DFT results

Q: What does DFT (PBE) give for Cs2AgBiBr6 (P4/mmm) (+4.5% uniaxial strain along [100])?
A: The calculated VBM–CBM gap is 0.00 eV.
As measured, unstrained Cs2AgBiBr6 (double perovskite, Fm-3m) has a band gap of 2.19 eV.

Task: estimate the DFT (PBE) result for Hf2CB (No. 166) (in the unit cell of Hf2CN).
Answer: density of electronic states g(E) within roughly 0.2 eV on either side of the Fermi level 0.390 states/eV per atom and average electron speed at the Fermi level 6.129 10⁵ m/s

Task: estimate the DFT (PBEsol) result for SnSiO4 (No. 9) (+2.4% strain along the [010] axis, no transverse cell relaxation) (remark: doubtful).
Answer: mh* (harmonic average over directions) 4.149 mₑ

Task: estimate the r2SCAN meta-GGA result for Ca2ScMnBi4 intermetallic (No. 115) (remark: doubtful: it includes the strain energy of another functional's geometry).
Answer: ΔHf -0.58 eV atom⁻¹

Q: What does DFT-LDA give for CrGa4 intermetallic (No. 12)?
A: The magnetic moment per atom is 0.00 μ_B/atom.

Q: What does DFT-LDA give for GaB5N4P2 (No. 38) (at a pressure of 4.5 GPa)?
A: The calculated VBM–CBM gap is 0.51 eV.

Q: What does DFT-LDA give for SiP2O7 (P63/m)?
A: The calculated VBM–CBM gap is 6.32 eV.

Q: What does HSE06@PBE give for a 2D sheet of Bi3SbS3Te3 (biaxial strain ε∥ = -2%) (remark: doubtful)?
A: The valence band maximum below the vacuum level is 5.84 eV.

Q: What does DFT (PBEsol) give for Pb2Hg3SeTe4 (No. 44) (shear strain of +3.6% between the [001] and [100] directions)?
A: The energy relative to the unstrained structure is 0.964 meV atom⁻¹ and the shear stress is 0.249 GPa.

Q: What does DFT (PBE) give for B1 lead selenide?
A: The atomic volume is 29.9 Å³ per atom.
Measurements on it find a volume of 28.67 Å³/atom (298 K, diffraction).

Task: estimate the r²SCAN+rVV10 result for Ba4Al2TaNbO12 (No. 139).
Answer: elastic modulus C33 251.7 GPa and elastic modulus C44 133.5 GPa

Task: estimate the PET-MAD-S 1.6 (machine-learned potential) result for YGe3 (yttrium germanide) (No. 63) ((001) biaxial strain, ε = -2%).
Answer: energy relative to the unstrained structure 8.276 meV atom⁻¹ and mean in-plane stress σ∥ (positive = tensile) -3.333 GPa

Task: estimate the PET-OMat-S (machine-learned potential) result for CeCu3GaAl intermetallic (No. 10) (remark: without LO-TO splitting).
Answer: highest Γ-point phonon frequency 342 1/cm

Q: What does DFT (PBE) give for PbSnS2 (R-3m)?
A: The ΔHf is -0.48 eV atom⁻¹.

Task: estimate the DFT (PBEsol) result for In3GaAs3Bi (No. 38).
Answer: lowest zone-centre optic mode frequency (negative when imaginary) 19.13 1/cm

Q: What does DFT (PBE) give for In4PAsSb2 (P3m1)?
A: The atomic volume is 32.4 Å³ per atom.

Q: What does DFT-LDA give for Pb2Si3C3Sn2 (R3m) (remark: doubtful: it includes the strain energy of another functional's geometry)?
A: The ΔHf is 0.39 eV atom⁻¹.

Task: estimate the DFT (PBEsol) result for Y2PCl3 (P4/mmm) (+1.5% biaxial strain in the (100) plane, other dimensions held) (remark: doubtful).
Answer: density of electronic states g(E) within roughly 0.2 eV on either side of the Fermi level 0.243 states/eV per atom

Task: estimate the PET-MAD-S 1.6+D3(BJ) (machine-learned potential) result for PtS2 (P-3m1) (remark: doubtful: it relaxed to a cell whose proportions differ from the given one's by over 8%; without LO-TO splitting).
Answer: highest Γ-point phonon frequency 352 1/cm
Measurements on PtS2 (P-3m1) find a highest zone-centre phonon of 343 cm⁻¹ (film, Raman).

Task: estimate the DFT-LDA result for Ga3Li intermetallic (No. 221) ((111) biaxial strain, ε = -2.4%) (remark: doubtful).
Answer: average electron speed at the Fermi level 12.57 10⁵ m/s

Task: estimate the DFT (PBEsol) result for LiInCl4 (lithium indium chloride) (No. 166) (at a pressure of 2 GPa).
Answer: lattice parameter a 4.852 Å, length of lattice vector c 18.58 Å, ρ_calc 3.465 g/cm3, mean nearest-neighbor separation 2.437 Å, minimum first-shell distance around Cl 2.362 Å and maximum distance from Cl to its first-shell neighbors 2.512 Å

Task: estimate the DFT (PBEsol) result for wurtzite beryllium oxide (No. 186) (+3% strain applied along the [11-20] axis).
Answer: εs 7.3
As measured, unstrained BeO (P63mc) has a static permittivity of 6.8 (99.5% BeO ceramic).

Task: estimate the DFT (PBEsol) result for PdNiSi2 (palladium nickel silicide) (No. 26) (in the unit cell of CoNiSi2).
Answer: density of electronic states g(E) within roughly 0.2 eV on either side of the Fermi level 0.256 states/eV per atom

Task: estimate the HSE06@PBE result for BaCdSbF (No. 129).
Answer: calculated direct gap Eg,dir 0.840 eV

Task: estimate the BLYP result for CuCrTiSe4 (copper chromium titanium selenide) (No. 46).
Answer: magnetic moment per atom 0.43 μ_B/atom

Task: estimate the PET-OMat-S (machine-learned potential) result for Nb6CP5 (No. 10) (remark: without LO-TO splitting).
Answer: highest Γ-point phonon frequency 606 1/cm

Q: What does MACE-MPA-0 (machine-learned potential) give for PdNi7Ge4Si4 (No. 6) ((001) biaxial strain, ε = +2.25%)?
A: The energy relative to the unstrained structure is 6.398 meV atom⁻¹ and the mean in-plane stress σ∥ (positive = tensile) is 3.375 GPa.

Q: What does GW (G0W0@PBE) give for In4Se3S (No. 156)?
A: The calculated direct gap Eg,dir is 1.063 eV.

Task: estimate the r2SCAN meta-GGA result for SnCO4 (No. 150).
Answer: ΔHf -0.80 eV atom⁻¹

Q: What does DFT (PBEsol) give for Na2RuO3 (C2/m)?
A: The ρ_calc is 4.850 g/cm3, the mean nearest-neighbor separation is 2.103 Å, the lattice parameter a is 5.408 Å, the length of lattice vector b is 9.362 Å, the length of lattice vector c is 5.589 Å and the angle between the a and c axes of the conventional cell is 109.3 deg.

Q: What does r2SCAN meta-GGA give for GeSi7C8 (No. 160) ((0001) biaxial strain, ε = -0.8%)?
A: The atomic volume is 10.4 Å³ per atom.

Task: estimate the DFT (PBEsol) result for anatase HfO2 (I41/amd) (+1% biaxial strain in the (001) plane, other dimensions held).
Answer: me* 0.59 mₑ